DFT results

We ran DD-r2SCANH on MoSSe (P3m1) and found that its computed band-gap energy is 0.95 eV. In experiments on MoSSe (Janus 1H monolayer, P3m1), the optical gap is 1.75 eV (monolayer, 77 K, photoluminescence).

When wolframite indium tantalate (P2/c) (biaxially strained by +1% in the (001) plane, cell otherwise fixed) is calculated with HSE06, the computed band-gap energy is 5.17 eV.

We ran HSE06 on YLu2TaO7 (Cmcm) and found that its computed band-gap energy is 5.05 eV.

When Mg3Zn3S4Se2 (P3m1) ([1-100] axis strained uniaxially by +2%) is calculated with HSE06, the computed band-gap energy is 2.99 eV.

When Sc3Ag2Hg (P4/mmm) is calculated with HSE12s, the computed band-gap energy is 0.00 eV.

We ran SCAN+rVV10 on MoMn2Al5 (I4/mmm) (uniaxial [100] strain of -4.5%, laterally clamped) and found that its computed band-gap energy is 0.00 eV.

We ran rev-vdW-DF2 on CS2 (P42/mnm) and found that its computed band-gap energy is 2.78 eV.

When YAuZn4 (F-43m) is calculated with LDA, the computed band-gap energy is 0.00 eV.

We ran LC-ωPBE on AuSi6F5 (Cmcm) (remark: doubtful) and found that its computed band-gap energy is 4.84 eV.

When Ba2ZrPdO6 (Fm-3m) is calculated with CAM-B3LYP, the computed band-gap energy is 5.97 eV.

When beta-TaNO (P2_1/c) (under an applied pressure of 20 GPa) is calculated with HSE06, the computed band-gap energy is 3.09 eV. In the lab, TaNO (P21/c) at ambient pressure shows a band gap of 2.4 eV.

When ZnWN2 (P63mc) is calculated with HSE06 (remark: doubtful), the computed band-gap energy is 0.41 eV.

When LaZrN2 (R-3m) ((0001) biaxial strain, ε = +1.5%) is calculated with PBEsol, the computed band-gap energy is 0.00 eV.

When Fe9Al2Ga (C2/m) (ordered, space group C2/m) is calculated with PBEsol, the computed band-gap energy is 0.00 eV.

We ran HSE06 on InSnCu2 (P-6m2) and found that its computed band-gap energy is 0.00 eV.

When FeRu2 (P21/m) is calculated with PBEsol+DMFT, the computed band-gap energy is 0.00 eV.

We ran HSE06 on NaMoIn2F6 (Fm-3m) and found that its computed band-gap energy is 2.65 eV.

We ran HSE06 on ilmenite-type CuVO3 (R-3) and found that its computed band-gap energy is 1.42 eV.

We ran PBEsol on ordered Zr6Al0.5Ga0.5O (R-3) and found that its computed band-gap energy is 0.00 eV.

We ran LAK on xenon (Fm-3m) and found that its computed band-gap energy is 6.47 eV. In the lab, Xe (solid) shows a band gap of 9.3 eV (direct).

When FeCo2Al3 (I4/mmm) is calculated with PBEsol+DMFT, the computed band-gap energy is 0.00 eV.

We ran SCAN on Li4LuSc3Te8 (C2/m) and found that its computed band-gap energy is 0.83 eV.

When Li2NbVS4 (P-6m2) (in the unit cell of Li2NbVSe4) is calculated with r2SCAN-L, the computed band-gap energy is 0.00 eV.

We ran HSE06 on Ti3V2N4 (C2/m) and found that its computed band-gap energy is 0.00 eV.